Calculated properties

With HSE06+D3, we obtain for KPb2Cl5 (space group P21/c) (remark: it relaxed far from the starting structure) a C33 of 41.5 GPa, a C44 of 13.9 GPa and a C66 of 17.2 GPa.
Calculations on α-Fe2SiO4 with r2SCAN+rVV10 yield a C33 of 272 GPa, a C44 of 44.1 GPa and a C66 of 32.9 GPa.
With B3LYP, we obtain for spinel ZnCr2O4 a C33 of 279 GPa, a C44 of 99.8 GPa and a C66 of 99.8 GPa.
In experiments on Tm (P63/mmc), the C33 is 81.5 GPa (ultrasonic velocities at room temperature) and the C44 is 28.2 GPa (ultrasonic velocities at room temperature). With r2SCAN+D4, we obtain for hcp Tm a C33 of 90.1 GPa, a C44 of 33.3 GPa and a C66 of 30.9 GPa.
Calculations on ScAlO3 perovskite (space group Pnma) with HSE06+D3 yield a C33 of 431 GPa, a C44 of 134 GPa and a C66 of 179 GPa.
With revTPSS, we obtain for Ti2CS (space group P6_3/mmc) a C33 of 370 GPa, a C44 of 175 GPa and a C66 of 124 GPa.
Calculations on MgCr2O4 (space group Cmcm) with vdW-DF2 yield a C33 of 321 GPa, a C44 of 111 GPa and a C66 of 83.0 GPa.
Calculations on Cs2W3O9(TeO3) (space group P6_3) with vdW-DF2 yield a C33 of 48.9 GPa, a C44 of 18.7 GPa and a C66 of 38.1 GPa.
Calculations on cubic perovskite BaZrO3 with r2SCAN+D4 yield a C33 of 324 GPa, a C44 of 91.6 GPa and a C66 of 91.6 GPa.
Calculations on CeNiC2 (space group Amm2) with AM05 yield a C33 of 262 GPa, a C44 of 118 GPa and a C66 of 70.3 GPa.
When YbAs (Fm-3m) is measured, the C44 is 47 GPa (NaCl structure, single crystal, Brillouin scattering). Calculations on YbAs (space group Fm-3m) with RPBE yield a C33 of 125 GPa, a C44 of 15.0 GPa and a C66 of 15.0 GPa.
With revPBE, we obtain for EuIrGe3 (space group I4mm) a C33 of 149 GPa, a C44 of 35.6 GPa and a C66 of 38.8 GPa.
When Mg2Si (Fm-3m) is measured, the C44 is 46.4 GPa (sound velocities). With optB88-vdW, we obtain for Mg2Si (space group Fm-3m) a C33 of 117 GPa, a C44 of 45.4 GPa and a C66 of 45.4 GPa.
Experiment gives TiFe (Pm-3m) a C44 of 74.9 GPa (B2 (CsCl type), ultrasonic resonance and velocity). With GGA-PBE, we obtain for TiFe (space group Pm-3m) a C33 of 386 GPa, a C44 of 75.9 GPa and a C66 of 75.9 GPa.
As measured, MnAl2O4 (Fd-3m) has a C44 of 124.9 GPa (single crystal, Brillouin scattering). With optB86b-vdW, we obtain for MnAl2O4 spinel (space group Fd-3m) a C33 of 262 GPa, a C44 of 91.8 GPa and a C66 of 91.8 GPa.
In experiments on RuO2 (Pa-3), the C44 is 144 GPa (cubic Pa-3, Brillouin scattering). Calculations on modified-fluorite RuO2 with LDA yield a C33 of 539 GPa, a C44 of 186 GPa and a C66 of 186 GPa.
Experiment gives HfN (Fm-3m) a C44 of 150 GPa (rock salt). With BEEF-vdW, we obtain for rock-salt HfN (space group Fm-3m) a C33 of 581 GPa, a C44 of 111 GPa and a C66 of 111 GPa.
With r2SCAN+D4, we obtain for Ca2N (space group R-3m) a C33 of 59.0 GPa, a C44 of 3.4 GPa and a C66 of 39.3 GPa.
With optB86b-vdW, we obtain for perovskite BaSnO3 a C33 of 275 GPa, a C44 of 95.4 GPa and a C66 of 95.4 GPa.
Calculations on rock-salt YbS (space group Fm-3m) with BLYP yield a C33 of 131 GPa, a C44 of 36.4 GPa and a C66 of 36.4 GPa.
Calculations on thenardite-type Cd2SiO4 with r2SCAN0 yield a C33 of 311 GPa, a C44 of 26.3 GPa and a C66 of 45.5 GPa.
As measured, Mo3Si (Pm-3n) has a C44 of 130 GPa (single crystal, nanoindentation). With optB88-vdW, we obtain for A15 Mo3Si a C33 of 456 GPa, a C44 of 103 GPa and a C66 of 103 GPa.
Measurements on CaMoO4 (I41/a) find a C33 of 126.5 GPa (single crystal), a C44 of 36.9 GPa (single crystal, 293 K) and a C66 of 45.1 GPa (tetragonal, single crystal, 298 K). Calculations on scheelite-type CaMoO4 (space group I4_1/a) with LAK yield a C33 of 136 GPa, a C44 of 39.8 GPa and a C66 of 50.1 GPa.
With GGA-PBEsol, we obtain for nickelphosphide (Ni3P) a C33 of 313 GPa, a C44 of 68.1 GPa and a C66 of 85.4 GPa.
Calculations on FeOCl (space group Pmmn) with r2SCANh yield a C33 of 15.4 GPa, a C44 of 5.9 GPa and a C66 of 58.4 GPa.
In experiments on Al (Fm-3m), the C44 is 28.2 GPa (300 K). Calculations on Al with r²SCAN yield a C33 of 144 GPa, a C44 of 47.4 GPa and a C66 of 47.4 GPa.
With MS2, we obtain for Cr2GaC (space group P6_3/mmc) a C33 of 290 GPa, a C44 of 103 GPa and a C66 of 78.7 GPa.
With MS2, we obtain for half-Heusler LaPdBi a C33 of 143 GPa, a C44 of 32.0 GPa and a C66 of 32.0 GPa.
In the lab, CaO (Fm-3m) shows a C44 of 81 GPa (NaCl type, single crystal, 298 K, adiabatic). Calculations on rock-salt CaO (space group Fm-3m) with r2SCAN+D4 yield a C33 of 237 GPa, a C44 of 79.7 GPa and a C66 of 79.7 GPa.
In experiments on W (Im-3m), the C44 is 151 GPa (bcc, single crystal, 298 K). Calculations on W with GGA-PBEsol yield a C33 of 554 GPa, a C44 of 151 GPa and a C66 of 151 GPa.
Calculations on LiSrAlF6 (space group P-31c) with r2SCAN+D3 yield a C33 of 106 GPa, a C44 of 47.5 GPa and a C66 of 33.2 GPa.
With optB88-vdW, we obtain for coulsonite (FeV2O4) a C33 of 229 GPa, a C44 of 51.8 GPa and a C66 of 51.8 GPa.